Computed values

compound, symmetry, system, theory, remark, result, lab value
Rb2PtS2, Immm, -, WC, -, mean atomic volume 25.8 Å^3/atom, volume = 26.33 Å³/atom (diffraction)
In4Al2P3Sb3, P3m1, +0.8% axial strain in the [11-20] direction, DFT (PBEsol), without LO-TO splitting, highest optical phonon frequency at Γ 419 cm-1, -
barium dioxide (BaO2), Immm, -, HSE06 hybrid DFT, -, lowest zone-center optical phonon frequency (negative if imaginary) 132.7 cm-1, -
NaLi2BiBr6, R-3, +1.5% equibiaxial strain in (0001), r2SCAN meta-GGA, without LO-TO splitting, highest optical phonon frequency at Γ 241 cm-1, -
Ba2S3, P-1, -, DFT (PBEsol), -, ΔEf -1.69 eV atom⁻¹, -
W3Ge5As, C2, at the lattice parameters of Ta3Ge5As, HSE06 hybrid DFT, -, calculated Eg 0.00 eV, -
PbTiO3, P21/m, -1.5% biaxial strain in the (100) plane, HSE06 hybrid DFT, -, calculated minimum direct band gap 4.156 eV; elastic strain energy 2.035 meV/atom; average in-plane stress (σxx + σyy)/2 (tensile > 0) -1.322 GPa, -
V2Au, C2/m, -1.6% axial strain in the [001] direction, r2SCAN+SOC, -, mean atomic volume 14.5 Å^3/atom, -
CsScCdBr6, P312, -, evGW0@r2SCAN, -, calculated minimum direct band gap 6.310 eV, -
Hf3Sn, P63/mmc, -, r2SCAN meta-GGA, -, crystal density 12.65 g/cm³; ⟨dNN⟩ 3.115 angstrom; lattice parameter a 6.247 angstrom; lattice constant c 5.083 angstrom; mean Hf-site bond distance (CN = 12) 3.119 angstrom, -
In3PSb2, P3m1, -, PET-OMat-S+D3(BJ) (machine-learned potential), -, ΔEf -0.03 eV atom⁻¹, -
Mg2La3Sn, Cmmm, -, PET-OMat-S (machine-learned potential), without LO-TO splitting, highest optical phonon frequency at Γ 188 cm-1, -
HfNb2Si6, C222, -, r2SCAN meta-GGA, -, mean atomic volume 15.0 Å^3/atom, -
SrCa2Tl2As4, C2/m, -, DFT-LDA, doubtful: it includes the strain energy of another functional's geometry, ΔEf -0.64 eV atom⁻¹, -
Be2Cd3Se5, R3m, -, DFT (PBEsol), -, harmonic mean of the directional hole effective masses 0.268 m_e; Voigt–Reuss–Hill shear modulus 19.91 GPa; polycrystalline Young's modulus (Hill) 53.53 GPa; elastic constant C11 79.04 GPa; elastic constant C12 38.79 GPa, -
Sn3S2BrCl, Cm, at the lattice parameters of Pb3S2BrCl, DD-RSH-CAM+SOC, -, calculated minimum direct band gap 1.340 eV, -
Hf3PbO8, Immm, -2% equibiaxial strain in (001), SevenNet-0 (machine-learned potential), -, elastic strain energy 15.30 meV/atom; average in-plane stress (σxx + σyy)/2 (tensile > 0) -9.806 GPa, -
CaPdAs2O6, R3, -, r2SCAN meta-GGA, -, elastic constant C13 53.94 GPa; elastic constant C33 88.90 GPa; elastic constant C44 26.26 GPa; Poisson's ratio from the Hill-averaged bulk and shear moduli 0.340; polycrystalline longitudinal sound velocity 5.071 km s⁻¹; S-wave velocity of the polycrystalline material 2.497 km s⁻¹, -
RuAl3, Cmcm, -, DFT (PBEsol), -, DOS within ~0.2 eV of EF 0.373 states/eV per atom, -
Cd3Hg2S4Te, R3m, -, r2SCAN meta-GGA, without LO-TO splitting, highest optical phonon frequency at Γ 285 cm-1, -
KAgC2, P4/mmm, -1.5% biaxial strain in the (110) plane, HSE06 hybrid DFT, -, lattice parameter a 4.291 angstrom; lattice constant c 5.237 angstrom; crystal density 2.945 g/cm³; ⟨dNN⟩ 1.883 angstrom; shortest bond length from K to its first coordination sphere 3.067 angstrom; first-shell K bond distance (max.) 3.125 angstrom, -
SrMg2Sn2, I4/mmm, -, HSE06 hybrid DFT, without LO-TO splitting, highest optical phonon frequency at Γ 286 cm-1, -
Zr2WC2, R3m, -, HSE06 hybrid DFT, without LO-TO splitting, highest optical phonon frequency at Γ 633 cm-1, -
Cd2ZnS2Te, I-4m2, -, HSE06 hybrid DFT, -, ΔEf -0.72 eV atom⁻¹, -
ZrTeS4, C2/m, -, rVV10, without LO-TO splitting, highest optical phonon frequency at Γ 303 cm-1, -
Y2ZrP3, I4/mmm, "+1% biaxial strain in the (001) plane, other dimensions held", N12, -, calculated Eg 0.00 eV, -
PtNi2Ga, P4/mmm, -, r2SCAN meta-GGA, -, lattice parameter a 3.661 angstrom; lattice constant c 3.728 angstrom; crystal density 12.70 g/cm³; ⟨dNN⟩ 2.589 angstrom, -
Y2Zn2Al4SiGe, Amm2, -, HSE06 hybrid DFT, -, calculated Eg 0.00 eV, -
ordered NaBr0.2I0.8, I4/mmm, -, mBEEF, doubtful: it includes the strain energy of another functional's geometry, ΔEf -1.58 eV atom⁻¹, -
In3Al2P3As2, Imm2, -, DFT (PBEsol), -, ΔEf -0.31 eV atom⁻¹, -
strontium dichloride (SrCl2), P4_2/mnm, -, HSE06+BSE, -, binding energy of the lowest zero-momentum exciton 1.157 eV; excitation energy of the lowest-lying bright excitonic state 5.695 eV; refractive index at 589 nm including excitonic effects 1.736, SrCl2 (Fm-3m): refractive index = 1.65 (at 589 nm)
Sc2Ge2Te7, C2/m, -, r2SCAN meta-GGA, -, ΔEf -0.46 eV atom⁻¹, -